First-principles data

crystal  space group  case  observed  theory  volume per atom [A^3/atom]
CsPdPtGe2  F222  -  -  r²SCAN  26
HfSe (hafnium selenide)  P-6m2  -  -  r²SCAN  19
Fe-Al compound Fe5Al3  Pmmm  -  -  r²SCAN  12
LaGaC6 (lanthanum gallium carbide)  C2/m  treated as non-magnetic  -  r2SCAN+D4  12
Hf2ZrO6 (hafnium zirconium oxide)  P42/mnm  -  -  r²SCAN  13
Mn3Si2O(PO4)6  P-31c  -  -  r2SCAN+U  13
GdH3Lu2O3  I-4m2  -  -  r²SCAN  12
MgAgAs-type BiNiPr  -  -  -  r2SCAN+rVV10  24
Mg6Hf9N16 (magnesium hafnium nitride)  C2/m  -  -  HSE06  12
CuCo5Se8 (copper cobalt selenide)  F-43m  -  -  r²SCAN  18
BiCa12NaSn4Te18  P4/mmm  -  -  r²SCAN  33
LuCo15Ga16  Fm-3m  -  -  r²SCAN  12
BLiS2  I-42d  -  -  HSE06  15
Pt2ThO4 (platinum thorium oxide)  I41/a  -  -  r²SCAN  13
Ti2CuAuSi2 (titanium copper gold silicide)  P-4m2  -  -  r²SCAN  15
Ge2Lu2O7  P41212  -  volume = 12.57 Å³/atom (diffraction)  HSE06  13
CuCd26Se26Br  F-43m  -  -  r²SCAN  29
K2BeF4 (potassium beryllium fluoride)  Pnma  -  volume = 14.41 Å³/atom (diffraction)  r²SCAN  14
K2SrNi4Ge4 (potassium strontium nickel germanide)  I4/mmm  -  -  r2SCAN+rVV10  21
As4Ga6O15  P63mc  -  -  r²SCAN  13
Ba4CaO4 (barium calcium oxide)  I4/m  -  -  r²SCAN  23
C2HfSiTi2  P63/mmc  -  -  r²SCAN  13
IrTaO4 (iridium tantalum oxide)  Fdd2  -  -  HSE06  11
Rb2SnBr4 (rubidium tin bromide)  Cmmm  -  -  r2SCAN+rVV10  43
Ca2Sc3Ge3 (calcium scandium germanide)  P63/mcm  -  -  r²SCAN  23
Ca-Pd-Al compound CaPdAl6  P4/mmm  -  -  r²SCAN  19
La3Cu3As4 (lanthanum copper arsenide)  I-43d  -  -  r2SCAN+rVV10  21
2H-Se2Ta  -  -  volume = 21.58 Å³/atom (diffraction)  r2SCAN+D4  23
BaThSnO (barium thorium tin oxide)  P4/nmm  -  -  r2SCAN+rVV10  28
B37N35  Pm  -  -  r2SCANh  9
As2OS2  P21/c  -  -  HSE06+D3  23
alpha-Mg3Sb2  -  -  volume = 26.18 Å³/atom (diffraction)  r²SCAN  26